{"compound": "trigonal Te", "space_group": "P3_121, #152", "system": "+2.25% shear strain between [1-100] and [11-20]", "method": "PBEsol+D3(BJ)", "E_strained − E_unstrained [meV atom⁻¹]": 1.376, "shear stress component [GPa]": 0.652}
{"compound": "LuCsCl4", "space_group": "R-3m, #166", "method": "WC", "calculated lowest direct band-gap energy E_dir [eV]": 4.834}
{"compound": "CoMnTi2", "space_group": "P4/mmm, #123", "method": "r2SCAN", "average Fermi velocity [10⁵ m/s]": 3.928, "maximum local spin moment [Bohr magnetons]": 0.990}
{"compound": "PbSrBr4", "space_group": "P4/nmm, #129", "system": "at 2 GPa", "method": "HSE06", "calculated bandgap [eV]": 3.25}
{"compound": "Na3In2F5", "space_group": "I4/mmm", "method": "PBEsol", "hole effective mass (harmonic mean over directions) [mₑ]": 1.642}
{"compound": "CuCo2", "space_group": "P-3m1, #164", "method": "EAM (force field)", "average volume per atom [Å3/atom]": 11.4}
{"compound": "AgCl", "space_group": "Cmcm, #63", "system": "on the lattice of InCl", "method": "HSE06@PBE", "calculated lowest direct band-gap energy E_dir [eV]": 2.898, "experimental value": "unstrained AgCl (Fm-3m): smallest direct gap = 5.1 eV (roughly, at an unstated temperature, from the absorption edge)"}
{"compound": "Co2OS", "space_group": "P-4m2, #115", "system": "no spin", "method": "PBE+D2", "near-Fermi-level density of states (DOS, window half-width ≈ 0.4 eV) [states/eV per atom]": 1.223}
{"compound": "Sc4ZnMgO8", "space_group": "F-43m, #216", "system": "-2.4% uniaxial strain along [001]", "method": "PBEsol", "m_e* [mₑ]": 0.57}
{"compound": "B2NAs", "space_group": "P-6m2, #187", "method": "rev-vdW-DF2", "remark": "doubtful: the cell is unstable against strain in DFT", "C11 [GPa]": 222.7, "C12 [GPa]": 372.2, "C13 [GPa]": 2.03, "C33 [GPa]": 31.30, "C44 [GPa]": 9.63}
{"compound": "InAlSb2", "space_group": "R3m", "system": "at 8 GPa", "method": "PBEsol", "a [Å]": 4.295, "unit-cell parameter c [Å]": 21.06, "calculated density [g/cm^3]": 5.705, "average distance from each atom to its closest neighbor [Å]": 2.595}
{"compound": "Ni4Ru4Ge3Si5", "space_group": "Pm, #6", "method": "MACE-MPA-0 (machine-learned potential)", "average volume per atom [Å3/atom]": 13.6}
{"compound": "Sn2ZnCdSb4", "space_group": "I-4, #82", "method": "MACE-MPA-0 (machine-learned potential)", "softest optical mode frequency at q = 0 (negative if unstable) [cm⁻¹]": 33.01}
{"compound": "SrCaTi2O6", "space_group": "P4/mmm", "method": "PBE", "a [Å]": 5.536, "unit-cell parameter c [Å]": 3.912, "calculated density [g/cm^3]": 4.424, "average distance from each atom to its closest neighbor [Å]": 2.118}
{"compound": "CuPt-ordered GaAlAs2", "space_group": "R3m", "system": "+3.6% uniaxial strain along [0001]", "method": "PBEsol", "calculated lowest direct band-gap energy E_dir [eV]": 0.622}
{"compound": "GaB3N2As2", "space_group": "R3m, #160", "method": "PBEsol", "near-Fermi-level density of states (DOS, window half-width ≈ 0.2 eV) [states/eV per atom]": 0.039}
{"compound": "AlCuPt", "space_group": "Imm2, #44", "method": "PBE", "near-Fermi-level density of states (DOS, window half-width ≈ 0.2 eV) [states/eV per atom]": 0.296, "average Fermi velocity [10⁵ m/s]": 9.125}
{"compound": "W2CaBaO8", "space_group": "I-4, #82", "system": "at 15 GPa", "method": "LDA", "calculated bandgap [eV]": 3.94}
{"compound": "B4 ZnO", "method": "PBEsol", "calculated density [g/cm^3]": 5.730, "average distance from each atom to its closest neighbor [Å]": 1.970, "a [Å]": 3.231, "unit-cell parameter c [Å]": 5.216, "mean bond length between the Zn site and its 4 nearest neighbours [Å]": 1.971, "experimental value": "density = 5.6 g/cm³ (pigment), a = 3.252, c = 5.203 Å"}
{"compound": "Hg2NBr", "space_group": "R3m, #160", "system": "at 4 GPa", "method": "PBE+D3(BJ)", "change in cell volume [%]": -7.463}
{"compound": "BaNCOCl", "space_group": "P21/m", "method": "PBE", "softest optical mode frequency at q = 0 (negative if unstable) [cm⁻¹]": 55.84, "orientationally averaged electronic relative permittivity ε_r,∞": 2.954, "long-wavelength refractive index n_∞ averaged over polarisation directions": 1.719}
{"compound": "CoPtGeSi", "space_group": "Pmm2", "method": "PBE", "average volume per atom [Å3/atom]": 13.9}
{"compound": "Ga2AlAs2Sb", "space_group": "P3m1", "method": "r2SCAN", "bulk elastic modulus [GPa]": 66}
{"compound": "Ba2CaTeO6", "space_group": "I4/m", "method": "LDA", "remark": "doubtful", "average distance from each atom to its closest neighbor [Å]": 2.136, "unit-cell parameter c [Å]": 8.315, "mean bond length between the Te site and its 6 nearest neighbours [Å]": 1.927}
{"compound": "Mn2CaBaO6", "space_group": "P4/mmm, #123", "method": "r2SCAN", "remark": "not the ground state", "formation energy from the elements [eV/atom]": -2.49}
{"compound": "WS2", "system": "sheet, +2% biaxial strain in its plane", "method": "PBE", "average distance from each atom to its closest neighbor [Å]": 2.434, "height difference Δz between the highest and lowest atoms [Å]": 3.099, "min. W–1NN distance [Å]": 2.434, "maximum first-shell W–neighbour separation r_max [Å]": 2.434}
{"compound": "NaCl-type LaP", "method": "PET-MAD-S 1.6 (machine-learned potential)", "average volume per atom [Å3/atom]": 27.4, "experimental value": "volume = 27.18 Å³/atom (diffraction)"}
{"compound": "AlGaIn2S6", "space_group": "R3, #146", "method": "HSE06@PBE", "calculated lowest direct band-gap energy E_dir [eV]": 2.142}
{"compound": "HfN", "space_group": "P63/mmc", "system": "+1.6% uniaxial strain along [0001]", "method": "PBE", "softest optical mode frequency at q = 0 (negative if unstable) [cm⁻¹]": 130.1}
{"compound": "rock-salt PbSe", "method": "PBE", "calculated density [g/cm^3]": 7.907, "average distance from each atom to its closest neighbor [Å]": 3.109, "a [Å]": 6.218, "mean bond length between the Se site and its 6 nearest neighbours [Å]": 3.109, "experimental value": "density = 8.15 g/cm³ (cubic), a = 6.15 Å (300 K)"}
{"compound": "tausonite (TiSrO3)", "method": "PBEsol", "average volume per atom [Å3/atom]": 11.7, "experimental value": "volume = 11.91 Å³/atom (diffraction)"}
{"compound": "ordered Sc0.75Al0.25N", "space_group": "Cmmm, #65", "system": "+1% uniaxial strain along [001]", "method": "r2SCAN", "calculated lowest direct band-gap energy E_dir [eV]": 0.644}